First-principles data

Compound  Symmetry  Case  Functional  Result  measured
gamma-Si3N4  Fd-3m  -  the RPA on formation and cohesion (on r2SCAN's orbitals)  formation energy in the random phase approximation -1.07 eV atom⁻¹; RPA cohesive energy 5.71 eV atom⁻¹  formation enthalpy = -776 kJ/mol (powder, oxide melt drop solution calorimetry); Si3N4 (hexagonal): cohesive energy = 5.93 eV per atom (atomization energy from thermochemical data at 298 K)
BaCaSc6Au8Ge8  P3, No. 143  -  DFT-r2SCAN  ρ_calc 8.92 g/cm^3; decomposition energy (negative if stable) 52 meV/atom; atomization energy per atom 4.35 eV atom⁻¹; electronic density of states at the Fermi level N(E_F) 0.22 per eV per atom  -
magnesium tetraboride  C2/m, No. 12  -  r2SCAN+rVV10  ρ_calc 2.53 g/cm^3; decomposition energy (negative if stable) 15 meV/atom; atomization energy per atom 5.56 eV atom⁻¹; electronic density of states at the Fermi level N(E_F) 0.02 per eV per atom  MgB4 (Pnma): density = 2.495 g/cm³ (pycnometry)
LiMg4RhF12  Cmm2, No. 35  (010) surface  DFT-r2SCAN  CO adsorption energy E_ads from the exchange-correlation functional used in this trial -2.42 eV; bond length of adsorbed CO 1.127 Å  -
WTc3  P63/mmc, No. 194  (20-21) surface  DFT-r2SCAN  work function Φ 4.78 eV  -
hexagonal lanthanum oxide  P-3m1, No. 164  (11-22) surface  DFT-r2SCAN  E_surf 1.00 J/m^2  -
Mg16Sb8N23F  P1  -  DFT-r2SCAN  formation energy per atom -0.61 eV atom⁻¹  -
Ti6Nb2N8Te  Cmmm, No. 65  ISPIN = 1  DFT-r2SCAN  formation energy per atom -1.57 eV atom⁻¹  -